Calculated properties

We ran HSE06 on SnS2 in Pbca (on the lattice of ZrS2) and found that its computed band gap is 0.69 eV. In the lab, unstrained SnS2 (P-3m1) shows a band gap of 2.28 eV (single crystal, XPS and inverse photoemission).